Computed values

Task: estimate the r2SCANh result for orthorhombic BeGeN2 (#33).
Answer: theoretical E_g^dir 5.01 eV, density ρ 4.99 g/cm³ and formation energy ΔE_cp relative to the most competing phases -158 meV atom⁻¹
When BeGeN2 (Pmc21) is measured, the band gap is 4.9 eV (powder, diffuse reflectance).

Q: What does HSE06 hybrid DFT give for GdSnI8O23Cl (P1)?
A: The theoretical E_g^dir is 4.07 eV.

Task: estimate the r2SCAN+U result for rhombohedral BNiO3 (#148).
Answer: theoretical E_g^dir 0.70 eV

Task: estimate the B3LYP result for SrCaZr2O6 (R-3).
Answer: theoretical E_g^dir 6.76 eV, density ρ 4.61 g/cm³ and formation energy ΔE_cp relative to the most competing phases 25 meV atom⁻¹

Q: What does r2SCAN meta-GGA give for ScGa3O6 (Cm)?
A: The theoretical E_g^dir is 3.48 eV.

Task: estimate the HSE06 hybrid DFT result for monoclinic HfNO3Ta (#4).
Answer: theoretical E_g^dir 4.27 eV, density ρ 10.49 g/cm³ and formation energy ΔE_cp relative to the most competing phases 56 meV atom⁻¹
Measurements on Ta0.5Hf0.5N0.5O1.5 (alloy, P21/c) find a smallest direct gap of 2.66 eV (diffuse reflectance).

Task: estimate the HSE06+D3 result for orthorhombic Nd2Se3 (#62) (remark: 4f levels left out).
Answer: theoretical E_g^dir 0.97 eV and theoretical band gap including spin-orbit coupling 0.81 eV
In experiments on Nd2Se3 (I-43d), the band gap is 1.6 eV.

Task: estimate the HSE06 hybrid DFT result for monoclinic Se4Sn5 (#14).
Answer: theoretical E_g^dir 0.76 eV

Task: estimate the HSE06 hybrid DFT result for orthorhombic Mg5O8Sc2 (#71).
Answer: theoretical E_g^dir 5.85 eV

Q: What does HSE06 hybrid DFT give for orthorhombic K2H2C(CO3) (#63)?
A: The theoretical E_g^dir is 5.20 eV.

Q: What does r2SCANh give for orthorhombic AsK3Se3W (#62)?
A: The theoretical E_g^dir is 2.01 eV, the theoretical band gap including spin-orbit coupling is 1.99 eV, the density ρ is 3.95 g/cm³ and the formation energy ΔE_cp relative to the most competing phases is 31 meV atom⁻¹.

Task: estimate the HSE06 hybrid DFT result for orthorhombic O8Sn5 (#29).
Answer: theoretical E_g^dir 0.78 eV

Task: estimate the HSE06 hybrid DFT result for trigonal AsGe6N7 (#159).
Answer: theoretical E_g^dir 2.77 eV, theoretical band gap including spin-orbit coupling 2.74 eV, density ρ 5.53 g/cm³ and formation energy ΔE_cp relative to the most competing phases 121 meV atom⁻¹

Q: What does HSE06 hybrid DFT give for CsAlW2O8 (P-3m1)?
A: The theoretical E_g^dir is 6.31 eV.

Task: estimate the HSE06 hybrid DFT result for monoclinic Cu2S3Si.
Answer: theoretical E_g^dir 2.52 eV, density ρ 3.90 g/cm³ and formation energy ΔE_cp relative to the most competing phases -28 meV atom⁻¹
Experiment gives it a band gap of 2.56 eV (powder) and a density of 3.63 g/cm³ (low-temperature).

Q: What does HSE06 hybrid DFT give for calcite (CCaO3)?
A: The theoretical E_g^dir is 7.31 eV.

Task: estimate the r2SCAN meta-GGA result for trigonal ordered Sr0.8Ca0.2O (#156).
Answer: theoretical E_g^dir 3.18 eV

Q: What does r2SCAN meta-GGA give for triclinic ordered Ga0.5Al1.5Te3 (#1)?
A: The theoretical E_g^dir is 1.46 eV.

Task: estimate the HSE06 hybrid DFT result for tetragonal Li2Mg5N4 (#121).
Answer: theoretical E_g^dir 3.17 eV

Q: What does HSE06 hybrid DFT give for monoclinic As2Se3 (#12)?
A: The theoretical E_g^dir is 1.14 eV and the theoretical band gap including spin-orbit coupling is 1.03 eV.
As measured, As2Se3 (amorphous) has an optical gap of 1.76 eV (Tauc plot). As measured, As2Se3 (phase not stated) has a smallest direct gap of 2.0 eV (single crystal, 300 K, optical absorption).

Q: What does HSE06 hybrid DFT give for tetragonal Ga2GeMgP4 (#82)?
A: The theoretical E_g^dir is 1.74 eV and the theoretical band gap including spin-orbit coupling is 1.63 eV.

Q: What does HSE06 hybrid DFT give for Cd4Te3Se (I-42m)?
A: The theoretical E_g^dir is 1.43 eV and the theoretical band gap including spin-orbit coupling is 1.17 eV.

Task: estimate the HSE06 hybrid DFT result for orthorhombic Al2InP3 (#36).
Answer: theoretical E_g^dir 2.74 eV and theoretical band gap including spin-orbit coupling 2.51 eV

Q: What does r2SCAN+rVV10 give for rhombohedral HSe2Ta (#160)?
A: The theoretical E_g^dir is 2.28 eV.